Computed values

When scandium orthotantalate in #115 (pressurized to 4.5 GPa) is calculated with r2SCAN meta-GGA, the mean atomic volume is 10.3 Å³ per atom. When TiTaMo6 in P4/mmm is calculated with EAM (force field), the lowest zone-centre optic mode frequency (negative when imaginary) is 128.8 cm^-1. When Hg₃Cd₃S₄Se₂ in #156 is calculated with PET-OMAD-S (machine-learned potential), the Hill shear modulus is 14.44 GPa, the E_Hill is 39.85 GPa, the c11 is 75.90 GPa, the c12 is 49.13 GPa, the c13 is 40.84 GPa and the c33 is 86.35 GPa. When HfSSe in #156 (uniaxially strained by +0.75% along [11̄00]) is calculated with DFT (PBE), the calculated band-gap energy is 0.53 eV. When SnZn₂GeO₆ in #146 (+1.5% biaxial (0001) strain at constant perpendicular cell length) is calculated with HSE06@PBE, the calculated band-gap energy is 2.63 eV. We ran r2SCAN meta-GGA on zinc tin trioxide in #12 and found that its calculated lowest direct band-gap energy E_dir is 1.552 eV. Experiment gives ZnSnO3 (R-3) an optical gap of 3.7 eV (at an unstated temperature, by optical absorption). When Hf₂LaKO₆ in #38 (at 8 GPa, starting from the Cm structure) is calculated with PET-OMAD-S (machine-learned potential), the mean atomic volume is 13.2 Å³ per atom. When GaInSe₂ in #187 (+1.6% isotropic strain within the (0001) plane) is calculated with HSE06@PBE, the calculated band-gap energy is 0.91 eV. When a sheet of SnPtSe2S2 (+1.5% biaxial strain in its plane) is calculated with MACE-MPA-0+D3(BJ) (machine-learned potential), the elastic strain energy is 5.246 meV per atom and the avg. in-plane σ2D (tension > 0) is 1.405 N/m. When AsPTe₃ in #12 is calculated with PBE+D3(BJ), the crystal density is 6.189 g/cm³, the average nearest-neighbour interatomic distance is 2.686 angstrom, the cell parameter a is 14.03 angstrom, the b-axis length is 3.944 angstrom, the c-axis length is 9.514 angstrom and the cell angle beta (conventional cell) is 95.03 deg. When a sheet of GaAl₂In₃Se₆ (with the lattice vectors of In₃Al₂GaS₆) is calculated with DFT (PBEsol) (remark: doubtful), the ionization energy is 5.53 eV. When ReMoP₂ in #164 is calculated with SevenNet-l3i5 (machine-learned potential), the B0 is 211 GPa. When GaY3N4 in P-43m is calculated with DFT-LDA, the hole effective mass (harmonic mean over directions) is 1.371 m0. We ran r2SCAN meta-GGA on SnGe in #44 (+1% isotropic strain within the (010) plane) and found that its elastic strain energy is 1.771 meV per atom and its mean biaxial stress (tension positive) is 0.972 GPa. When SbNbP₂Cl₂ in #187 (pressurized to 0.5 GPa) is calculated with PBE+D3(BJ), the density of states within about 0.2 eV of the Fermi energy is 0.502 states/eV per atom. We ran DFT-LDA on hafnium germanate in #65 (+1.5% isotropic strain within the (001) plane) and found that its lowest zone-centre optic mode frequency (negative when imaginary) is 145.3 cm^-1.